Ge1 Ni2 Pt2 Si3 (Pm); MS2; atomic volume: 13.7 A^3/atom
Al1 In5 Sb6 (Cm); r2SCAN+SOC; atomic volume: 34.2 A^3/atom
Sc7InN8 (P2/m); DFT-PBE; atomic volume: 11.7 A^3/atom
Cs3 F7 Ti1 (P4/mbm), -2.4% biaxial strain parallel to (001); PET-MAD-S 1.6 (machine-learned potential); atomic volume: 19.6 A^3/atom [experimental value: unstrained Cs3 F7 Ti1 (P4/mbm): volume 20.60 Å³/atom (diffraction)]